Computed values

Calculations on the (010) surface of MgZn4Se4Te in Cm (6.1 Å film) with HSE06 yield an electron affinity χ of 3.24 eV.
With r2SCAN, we obtain for the (100) facet of InZnNO in Pca2_1 (14.7 Å film) an electron affinity χ of 4.89 eV.
With PBEsol, we obtain for a (110) film of cesium lithium iron chloride Cs2LiFeCl6 (about 14 Å thick, with Br for the outermost Cl) an electron affinity χ of 5.70 eV.
Calculations on a sheet of YHSe2 in P21/m (2 layers) with r²SCAN+rVV10 yield an electron affinity χ of 4.09 eV.
Calculations on a sheet of SiC with WC yield an electron affinity χ of 2.50 eV.
With HSE06, we obtain for the (101) facet of Tl2SeBr6 in I4/m (11.8 Å film) an electron affinity χ of 4.35 eV.
With HLE17, we obtain for the (10-10) facet of potassium bismuth sulfide KBiS2 in P-3m1 (10.5 Å film) an electron affinity χ of 4.07 eV.
With LDA, we obtain for a (110) film of cesium rubidium scandium fluoride Cs2RbScF6 (about 13 Å thick (on the ordered crystal's own axes), with Br for the outermost F) an electron affinity χ of 3.01 eV.
With PBEsol+D3(BJ), we obtain for the (100) facet of indium gallium aluminum phosphide InGa3Al2P6 in C2 (17.6 Å film) an electron affinity χ of 4.29 eV.
With r²SCAN+rVV10, we obtain for a sheet of molybdenum telluride MoTe2 in P-6m2 (4 layers) an electron affinity χ of 3.91 eV. Measurements on MoTe2 (P63/mmc) find an electron affinity of 4.14 eV (film, 5.6 nm, UPS valence edge combined with the Tauc gap).
With LDA, we obtain for the (010) facet of GeSiN2O in Cc (5.6 Å film) an electron affinity χ of 4.52 eV.
With EV93, we obtain for the (11-20) facet of Pb2MgS2Se in P3m1 (10.1 Å film) an electron affinity χ of 2.96 eV.